Calculated properties

| Compound | Symmetry | Case | experiment | Method | Theoretical energy gap [eV] |
|---|---|---|---|---|---|
| Sc2InAlN4 | P2/m | -1.5% biaxial strain in the (001) plane, other dimensions held | - | GW (G₀W₀@PBE) | 2.48 |
| Ga5PAs4 | I-4 | -1.5% biaxial strain in the (001) plane | unstrained GaP0.2As0.8 (alloy, F-43m): band gap = 1.65 eV (300 K, direct, electroreflectance) | PBE0 | 2.02 |
| CdSn3S4 | P4mm | at 2 GPa | - | rev-vdW-DF2 | 0.00 |
| NaAuBr2 | R-3m | at 1 GPa | - | optB88-vdW | 0.87 |
| ZrTiSe4 | I-4m2 | - | - | revPBE | 0.00 |
| Ru2SnSeS2 | Pc | +2% biaxial strain in the (010) plane, other dimensions held | - | GGA-PBE | 0.00 |
| chromium phosphorus tetrasulfide | C2/m | -1.5% biaxial strain in the (001) plane | unstrained CrPS4 (C2/m): optical gap = 1.4 eV (optical absorption edge) | r²SCAN | 1.09 |
| Mg2LiPd3In2 | P-4m2 | - | - | GGA-PBE | 0.00 |
| Na2PbClF6 | Fm-3m | - | - | TPSS | 0.00 |
| CsNbF6 | R-3 | - | - | GGA-PBEsol | 5.43 |
| Nb2VRe | P2/m | - | - | LDA (VWN) | 0.00 |
| Ca3SiSe | P3m1 | - | - | HSE | 1.47 |